## RhAl2 [P4/mmm], neutral Al vacancy, 24-atom cell
DFT-PBE results
near-Fermi-level density of states (DOS, window half-width ≈ 0.4 eV): 0.369 states/eV per atom

## barium carbide Ba$_3$C [P6$_3$/mcm]
MACE-MPA-0 (machine-learned potential) results
enthalpy of formation: 0.4 eV per atom

## cubic gallium phosphide(1 1 0) surface, d$_{slab}$ = 5.8 Å
DFT (LDA) results
CBM depth below vacuum: 5.2 eV
expt.: electron affinity 3.45 eV (single crystal, (110) face, cleaved surface, approximate preliminary value, photoemission)

## Au$_3$NbS$_2$Se$_2$ [Cmm2]
PET-OMAD-S (machine-learned potential) results
V/N: 26 Å^3/atom

## β-Ge3N4 [P63/m], neutral Ge-on-N antisite (site 2 of 2), 28-atom cell
DFT-PBEsol results
calculated largest spacing between adjacent energy levels near the Fermi level: 0.765 eV
calculated gap between the highest occupied and lowest unoccupied levels: 0.000 eV

## InSe [R3m], sheet, 3 layers
optB88-vdW results
CBM depth below vacuum: 5.2 eV
expt.: InSe (layered, R3m): electron affinity 4.45 eV (few layers)

## As$_3$In$_6$PSb$_2$ [P3m1], neutral arsenic vacancy (site 1 of 3), 36-atom supercell
DFT-PBE results
near-Fermi-level density of states (DOS, window half-width ≈ 0.4 eV): 0.452 states/eV per atom

## Fe$_2$NiPt$_5$ intermetallic [I4/mmm]
DFT-PBEsol results
net magnetization: 1.1 μB/atom

## AsNa$_6$PS$_8$ [P-4]
DFT-PBEsol results
ε$_∞$ (isotropic average): 4.540
directionally averaged long-wavelength refractive index: 2.131

## tantalum niobium carbide TaNb$_2$C$_3$ [Immm], (0 0 1) surface plane, d$_{slab}$ = 4.8 Å
PET-OMAD-S (machine-learned potential) results
surface energy γ: 3.3 J m⁻²

## delafossite CuGaO2 [R-3m], (11-20) surface, 8.9 Å film
B3LYP+D3(BJ) results
calculated minimum vertical band gap: 2.480 eV
expt.: bulk CuGaO2 (Pna21): band gap 1.47 eV (powder, diffuse reflectance absorption edge)

## tantalum nitride Ta$_4$N$_5$ [I4/m]
PET-OMat-S (machine-learned potential) results
V/N: 11 Å^3/atom

## zinc silicon nitride(11-20) surface [R3m], d$_{slab}$ = 9.2 Å
PET-MAD-S 1.6+D3(BJ) (machine-learned potential) results
surface energy γ: 1.5 J m⁻²

## aluminum oxyfluoride [Pmmn]
PET-OMat-S+D3(BJ) (machine-learned potential) results
V/N: 10 Å^3/atom

## hafnium titanium nitride HfTi$_2$N$_3$ [P2/m], neutral titanium vacancy (site 1 of 3), 24-atom simulation cell, with respect to the elemental phases
DFT-PBE results
defect formation enthalpy ΔH$_f$: 2.4 eV

## As$_2$GaIn$_2$P [P3m1], neutral phosphorus vacancy, 24-atom simulation cell, with respect to the elemental phases
PET-OMat-S (machine-learned potential) results
defect formation enthalpy ΔH$_f$: 2.3 eV